B2 CoGa by DFT-r2SCAN => largest atomic moment 0.72 μB, magnetisation 0.00 T, size of the spin polarisation at Fermi level 0.0 %, lead of parallel spins over the best other order -39 meV per magnetic atom
K2Ca3Si3O10 (space group C2/c) by DFT-r2SCAN => volume 13.2 Å³ per atom
Cd3SCl4 (space group P-3m1) by PBE+D3 => density 4.47 g/cm³
Li4Ti11B6O12 (space group P-62m) by DFT-r2SCAN => volume 8.8 Å³ per atom
Hf2MoB2 (space group P4/mbm) by PBEsol, quasi-harmonic to first order => mean linear thermal expansion at 300 K by PBEsol 5.9 10⁻⁶/K, mean linear thermal expansion from 300 to 1000 K by PBEsol 6.9 10⁻⁶/K, mean Grüneisen parameter at 300 K by PBEsol 1.46
LiPbF3 (space group R3c) by DFT-r2SCAN => formation energy -2.79 eV per atom
C6H4O4N4 (space group P-1) by a fit to the RPA's screening (on r²SCAN's bands) => inverse range of the screening 1.30 Å⁻¹
NbP (space group I41md) by DFT-r2SCAN => volume 16.0 Å³ per atom
Li3Ge (space group R3m) by DFT-r2SCAN => formation energy -0.36 eV per atom
PbCdP2Se6 (space group P21) by r²SCANh => volume 26.8 Å³ per atom
Na2Sb(AsF6)F6 (space group P-3) by DFT-r2SCAN (remark: without LO-TO splitting) => highest zone-center phonon 726 cm⁻¹
Mg2H2Te (space group P-3m1) by DFT-HSE06 => formation energy -0.37 eV per atom
ZrBeB (space group I41md) by linear response in PBEsol => electron-phonon coupling λ 0.46
LuCuTe2 (space group Pnma) by DFT-HSE06 => calculated band gap 1.14 eV
Ta2MoC3 (space group P63/mmc) by DFT-r2SCAN => formation energy -0.44 eV per atom
yttrium oxide bromide (space group P4/nmm) by r²SCAN+rVV10 => density-of-states mass of the electrons 0.71 mₑ, electron mass in the lightest direction 0.54 mₑ, electron mass in the heaviest direction 1.27 mₑ, electrons' distance to the next band at their edge 0.37 eV, density-of-states mass of the holes 1.77 mₑ, hole mass in the lightest direction 1.09 mₑ
YNiGa4 (space group Cmcm) by DFT-r2SCAN => formation energy -0.56 eV per atom
copper(II) telluride (space group Cmcm) by DFT-r2SCAN => share of sunlight that a flat surface absorbs 58 %, transmittance of daylight through a film 200 nm thick 0.0 %, ratio of the second-greatest to the greatest of the three principal plasma energies 0.87, reflectance at 555 nm 35 %, plasmonic quality −ε1/ε2 at 555 nm 0.02, contrast of the reflectance between polarisations at 555 nm 49 points
Rb2Au3Bi (space group R3m) by DFT-PBE => volume 35.0 Å³ per atom
zinc antimonate (space group P42/mnm) by DFT-HSE06 => volume 11.3 Å³ per atom; vs observed: volume = 11.19 Å³/atom (diffraction)
BaZnOTe (space group R3m) by DFT-r2SCAN => formation energy -1.84 eV per atom
As2SO6 (space group P21212) by r²SCAN+D4 => volume 14.1 Å³ per atom; vs observed: volume = 14.31 Å³/atom (diffraction)
Na2Pt2B (space group P4/mbm), wavelength: 633, thickness: 10 by PBEsol, for the best-conducting or the mean polarisation => energy of the lowest plasmon for the best-conducting or the mean polarisation 1.03 eV
BaAuHTe (space group R3m), element: Ba by a learned potential, harmonic, on a structure that the potential relaxed and DFT didn't => lowest optical phonon at Γ (negative if imaginary) by a learned potential 61 cm⁻¹, highest phonon at Γ without the LO shift by a learned potential 2009 cm⁻¹, lowest phonon among the waves that double the cell (negative if imaginary) by a learned potential -16 cm⁻¹, most imaginary phonon (negative, or 0 if there is none) by a learned potential -16 cm⁻¹, top of the phonon spectrum by a learned potential 2037 cm⁻¹